{"formula": "trigonal Mo4V5", "sg": "P-3m1", "case": "on the lattice of Nb5Mo4", "xc": "r2SCAN+SOC", "density of states within about 0.2 eV of the Fermi level [states/eV per atom]": 1.198}
{"formula": "orthorhombic C2N3Ta2W3", "sg": "Amm2", "xc": "optB88-vdW", "density of states within about 0.2 eV of the Fermi level [states/eV per atom]": 0.196}
{"formula": "tetragonal Ga2LiSc2", "sg": "P4/mbm", "xc": "BEEF-vdW", "density of states within about 0.2 eV of the Fermi level [states/eV per atom]": 0.776}
{"formula": "hexagonal CIn2Pb", "sg": "P6_3/mmc", "case": "on the lattice of In2SnC", "xc": "DFT (r2SCAN)", "density of states within about 0.2 eV of the Fermi level [states/eV per atom]": 0.228}
{"formula": "hexagonal CoGa3Ge2Sc3", "sg": "P-62m", "xc": "DFT (r2SCAN)", "density of states within about 0.2 eV of the Fermi level [states/eV per atom]": 0.284}
{"formula": "orthorhombic Hf3Si", "sg": "Pmmn", "case": "on the lattice of Ti3Si", "xc": "DFT (PBEsol)", "density of states within about 0.2 eV of the Fermi level [states/eV per atom]": 0.515}
{"formula": "MoCo3B2", "sg": "P6/mmm", "case": "on the lattice of NbCo3B2", "xc": "DFT (r2SCAN)", "remark": "doubtful", "density of states within about 0.2 eV of the Fermi level [states/eV per atom]": 0.657}
{"formula": "monoclinic Ag4In3Ni", "sg": "P2/m", "case": "+3% biaxial strain in the (100) plane, other dimensions held", "xc": "WC", "density of states within about 0.2 eV of the Fermi level [states/eV per atom]": 0.374}
{"formula": "tetragonal Ag2Pd5Te", "sg": "I4mm", "xc": "HSE03+SOC", "density of states within about 0.2 eV of the Fermi level [states/eV per atom]": 0.286}
{"formula": "orthorhombic HfMoO5", "sg": "Amm2", "case": "at 2 GPa", "xc": "DFT (PBEsol)", "remark": "doubtful: the average over energy may be far from the value at the Fermi level itself, and can even change the other way", "density of states within about 0.2 eV of the Fermi level [states/eV per atom]": 0.372}
{"formula": "tetragonal InBi (indium monobismuthide)", "sg": "P4/nmm", "xc": "AM05", "remark": "doubtful: the k-mesh, or the interpolation on it, may be too coarse", "density of states within about 0.2 eV of the Fermi level [states/eV per atom]": 0.265, "mean Fermi velocity [10⁵ m/s]": 5.990}
{"formula": "Cr3Ge", "sg": "Pm-3n", "case": "+0.5% uniaxial strain along [111]", "xc": "DFT (PBEsol)", "density of states within about 0.2 eV of the Fermi level [states/eV per atom]": 0.752, "energy relative to the unstrained cell [meV/atom]": 0.234, "uniaxial stress, positive in tension [GPa]": 1.682}
{"formula": "orthorhombic MnTe2 (manganese ditelluride)", "sg": "Cmce", "case": "+1.6% biaxial strain in the (001) plane", "xc": "r2SCAN+rVV10", "density of states within about 0.2 eV of the Fermi level [states/eV per atom]": 0.415, "spin polarisation near the Fermi level [%]": 67.98, "largest spin moment on one atom [μB]": 3.710, "energy relative to the unstrained cell [meV/atom]": 3.161, "mean in-plane stress, positive in tension [GPa]": 1.182, "experimental value": "unstrained MnTe2 (pyrite, Pa-3): ordered moment = 5 μB (for Mn)"}
{"formula": "HfTiRh6", "sg": "P4/mmm", "case": "-1.2% biaxial strain in the (001) plane", "xc": "r2SCAN+SOC", "density of states within about 0.2 eV of the Fermi level [states/eV per atom]": 0.851}
{"formula": "hexagonal NiSn2U2Zn", "sg": "P-6m2", "xc": "vdW-DF-cx", "density of states within about 0.2 eV of the Fermi level [states/eV per atom]": 1.470, "spin polarisation near the Fermi level [%]": 33.91, "largest spin moment on one atom [μB]": 2.164}
{"formula": "cubic In2La6N", "sg": "Fm-3m", "xc": "hybrid DFT (HSE06)", "density of states within about 0.2 eV of the Fermi level [states/eV per atom]": 0.604}
{"formula": "rhombohedral C3P2V5", "sg": "R-3m", "case": "on the lattice of Ti5C3P2", "xc": "DFT (PBEsol)", "density of states within about 0.2 eV of the Fermi level [states/eV per atom]": 0.735}
{"formula": "Mg3La3Pt2Ag", "sg": "P-62m", "xc": "DFT (PBEsol)", "density of states within about 0.2 eV of the Fermi level [states/eV per atom]": 0.732}
{"formula": "trigonal AlCuNi", "sg": "P3m1", "xc": "DFT-LDA", "density of states within about 0.2 eV of the Fermi level [states/eV per atom]": 0.659}
{"formula": "BaMn2In2", "sg": "I4/mmm", "xc": "DFT (r2SCAN)", "density of states within about 0.2 eV of the Fermi level [states/eV per atom]": 0.796, "largest spin moment on one atom [μB]": 4.254}
{"formula": "hexagonal Ga2Ir3Sr", "sg": "P6/mmm", "case": "+3.38% shear strain between [1-100] and [11-20]", "xc": "DFT (r2SCAN)", "remark": "doubtful", "density of states within about 0.2 eV of the Fermi level [states/eV per atom]": 0.476}
{"formula": "monoclinic O6V2W", "sg": "C2", "case": "spins ferromagnetic", "xc": "DFT-LDA", "density of states within about 0.2 eV of the Fermi level [states/eV per atom]": 0.660, "spin polarisation near the Fermi level [%]": 19.46, "largest spin moment on one atom [μB]": 1.410, "experimental value": "O6V2W (P42/mnm): ordered moment = 0.9 μB (for V, neutron powder diffraction)"}
{"formula": "TiMoTaC3", "sg": "P3m1", "xc": "HSEsol", "density of states within about 0.2 eV of the Fermi level [states/eV per atom]": 0.265}
{"formula": "orthorhombic P4Sc5Se", "sg": "Immm", "case": "on the lattice of Sc5As4Se", "xc": "DFT (r2SCAN)", "density of states within about 0.2 eV of the Fermi level [states/eV per atom]": 0.203}
{"formula": "tetragonal In3Ta2", "sg": "P4/m", "xc": "hybrid DFT (HSE06)", "density of states within about 0.2 eV of the Fermi level [states/eV per atom]": 0.472, "shear modulus (Hill average) [GPa]": 49.01, "Young's modulus (Hill average) [GPa]": 130.2, "elastic constant C11 [GPa]": 197.1, "elastic constant C12 [GPa]": 99.60, "elastic constant C13 [GPa]": 91.37}
{"formula": "beta1-AlCu3", "xc": "DFT-LDA", "density of states within about 0.2 eV of the Fermi level [states/eV per atom]": 0.264, "mean Fermi velocity [10⁵ m/s]": 11.91}
{"formula": "tetragonal ordered Mg0.5Zn0.5Ag", "sg": "P4/mmm", "xc": "DFT (r2SCAN)", "density of states within about 0.2 eV of the Fermi level [states/eV per atom]": 0.246}
{"formula": "tetragonal AgAuPd6", "sg": "P4/mmm", "xc": "DFT-LDA", "remark": "doubtful", "density of states within about 0.2 eV of the Fermi level [states/eV per atom]": 1.082}
{"formula": "trigonal Fe7Mn3", "sg": "P3m1", "case": "+4.5% shear strain between [0001] and [11-20]", "xc": "SOGGA", "density of states within about 0.2 eV of the Fermi level [states/eV per atom]": 1.248}
{"formula": "trigonal Ni2Si6Ti", "sg": "P-3m1", "case": "-2% biaxial strain in the (0001) plane", "xc": "DFT (r2SCAN)", "density of states within about 0.2 eV of the Fermi level [states/eV per atom]": 0.341, "mean in-plane stress, positive in tension [GPa]": -7.109}
{"formula": "ε-Cu3Sn", "sg": "Pmmn", "case": "+2.4% shear strain between [100] and [010]", "xc": "DFT (PBEsol)", "density of states within about 0.2 eV of the Fermi level [states/eV per atom]": 0.267, "energy relative to the unstrained cell [meV/atom]": 1.661, "shear stress [GPa]": 1.540}
{"formula": "CeSn", "sg": "I41/amd", "xc": "HSE03", "remark": "doubtful: the run may have ended in a false, metastable or unconverged electronic or spin state", "density of states within about 0.2 eV of the Fermi level [states/eV per atom]": 1.639, "spin polarisation near the Fermi level [%]": 67.36, "largest spin moment on one atom [μB]": 0.992}